Calculated properties

PBE0 gives cubic barium stannate (starting symmetry: Pmmm) a calculated lowest direct bandgap of 3.698 eV and an energy per atom referenced to the Pm3̄m structure of 0.00 meV atom⁻¹. Measurements on BaSnO3 (Pm-3m) find a smallest direct gap of 3.57 eV (cubic perovskite, single crystal, 300 K, STEM-EELS).
PBEsol gives NaCl-type lithium bromide (P = 20 GPa) a calculated lowest direct bandgap of 6.071 eV. Experiment gives LiBr (Fm-3m) at ambient pressure a band gap of 7.6 eV.
GW (G0W0@PBE) gives HfZrN2F2 (P-4m2) (+3% uniaxial strain along [110]) a calculated lowest direct bandgap of 4.620 eV.
GW (G0W0@LDA) predicts that 2H-silicon carbide (P6₃mc) (-1% (0001) biaxial strain) has a calculated lowest direct bandgap of 5.110 eV. Measurements on unstrained SiC (3C, F-43m) find a smallest direct gap of 5.8 eV (X5v-X1c critical point transition, assigned with band calculation, reflectivity).
optB88-vdW predicts that CsKHCl (P4mm) (uniaxial strain ε = +1.2% along [001]) has a calculated lowest direct bandgap of 3.311 eV.
HSEsol gives cubic PTO a calculated lowest direct bandgap of 2.722 eV.
LDA predicts that Sr2ZrSnO6 (P4/mmm) has a calculated lowest direct bandgap of 4.002 eV.
RPBE gives Ga₅AlSb₆ (C222) ((001)-plane biaxial strain: -4.5%, cell clamped out of plane) a calculated lowest direct bandgap of 0.620 eV.
rSCAN gives CdZnAl₄O₈ (F4̄3m) a calculated lowest direct bandgap of 3.861 eV.
HSE06@PBE gives α-quartz germania (+1% (101̄0) biaxial strain) a calculated lowest direct bandgap of 5.088 eV. In experiments on unstrained GeO2 (hexagonal, quartz type, P3121), the band gap is 6.6 eV.
HSE06@PBE gives Sn₂SiGeO₈ (Cmmm) a calculated lowest direct bandgap of 3.314 eV.
PBE+D3(BJ) gives WMoS₄ (P6̄m2) (P = 1 GPa) a calculated lowest direct bandgap of 1.555 eV. In the lab, Mo0.5W0.5S2 (alloy, P63/mmc) at ambient pressure shows a smallest direct gap of 1.86 eV (300 K, A exciton transition energy, exciton binding not added).
PBE predicts that NaLi₂CuTiSe₄ (P4̄2m) (-2% (001) biaxial strain) has a calculated lowest direct bandgap of 1.848 eV.
HSE06@PBE predicts that SiWO₅ (I4mm) has a calculated lowest direct bandgap of 3.523 eV.
r²SCAN predicts that Na₃Cl₂Br (P6̄m2) (-3% (0001) biaxial strain) has a calculated lowest direct bandgap of 4.602 eV.
HSE06@PBE predicts that Sn₃S₅Se (P3m1) (uniaxial strain ε = -3% along [0001]) has a calculated lowest direct bandgap of 1.953 eV.
HSE06@PBE gives sodium niobate (Amm2) (uniaxial strain ε = -2% along [010]) a calculated lowest direct bandgap of 4.783 eV. Measurements on unstrained NaNbO3 (Pbcm) find a smallest direct gap of 4.45 eV (295 K, spectroscopic ellipsometry).
PBE predicts that an isolated sheet of ZrSn₂S₅Se (in the unit cell of Sn₂GeS₅Se) has a calculated lowest direct bandgap of 1.067 eV.
HSE06@PBE gives cadmium sulphide (P6₃mc) (uniaxial strain ε = -1.5% along [0001]) a calculated lowest direct bandgap of 2.041 eV. As measured, unstrained CdS (sphalerite, F-43m) has a band gap of 2.42 eV (298 K).
PBE+D3(BJ) predicts that rock-salt SrS (Fm-3m) has a calculated lowest direct bandgap of 3.304 eV. Experiment gives it a smallest direct gap of 4.83 eV (NaCl type, single crystal, 2 K, direct gap at X point).
PBEsol gives K₅AgS₃ (P6̄2m) (-1.5% (0001) biaxial strain) a calculated lowest direct bandgap of 1.255 eV.
HSE06@PBE predicts that Ba2F3Cl (R3m) (on the lattice of Sr2F3Cl) has a calculated lowest direct bandgap of 7.872 eV.
LDA predicts that Li₄ClI₃ (P3m1) has a calculated lowest direct bandgap of 4.234 eV.
HSE06@PBE predicts that Al8Se5S3 (P3m1) (on the lattice of Ga8Se5S3) has a calculated lowest direct bandgap of 2.698 eV.